Simulation summary

Calculations on neutral Mg_Cd (site 3 of 3) in Mg₃Cd₃S₅Te in Cm (36-atom cell) with HSE yield a calculated widest gap near the Fermi level of 2.165 eV and a calculated gap between filled and empty levels of 2.165 eV.
Calculations on neutral Va_Te (site 3 of 3) in MgCd₂Te₃ in P2₁ (24-atom cell) with LAK yield a calculated widest gap near the Fermi level of 1.696 eV and a calculated gap between filled and empty levels of 1.696 eV.
With DD-r2SCANH, we obtain for a neutral N vacancy in AgNCO in Cmcm (32-atom cell) a calculated widest gap near the Fermi level of 2.196 eV, a calculated gap between filled and empty levels of 1.659 eV, a net spin moment of the cell of 1 μB and a largest spin moment on one atom of 0.173 μB. As measured, undoped AgNCO (Cmcm) has an optical gap of 4.0 eV (optical).
With LAK, we obtain for neutral Va_Pb in MgPb₂SnS₄ in P1̄ (32-atom cell) a calculated widest gap near the Fermi level of 0.810 eV and a calculated gap between filled and empty levels of 0.810 eV.
With RS-DDH, we obtain for neutral Va_Mg (site 2 of 2) in Mg₂HfSnO₆ in R3 (40-atom cell) a calculated widest gap near the Fermi level of 4.253 eV, a calculated gap between filled and empty levels of 1.463 eV, a net spin moment of the cell of 2 μB and a largest spin moment on one atom of 0.351 μB.
With HSE, we obtain for Cl_Se (next to 1 Cd, 2 Hg and 1 Zn) in Cd₂HgZn₃Se₆ in Cm (1 in 18) a calculated widest gap near the Fermi level of 1.444 eV and a calculated gap between filled and empty levels of 0.000 eV.
Calculations on Zr_Ti in LN-type zinc metatitanate (1 in 8) with r²SCAN yield a calculated widest gap near the Fermi level of 3.320 eV and a calculated gap between filled and empty levels of 3.320 eV. In experiments on undoped ZnTiO3 (R-3), the band gap is 3.1 eV.
With DD-r2SCANH+SOC, we obtain for La_Y in rock-salt yttrium mononitride (1 in 27) a calculated widest gap near the Fermi level of 1.148 eV and a calculated gap between filled and empty levels of 1.148 eV. When undoped YN (Fm-3m) is measured, the band gap is 1.5 eV.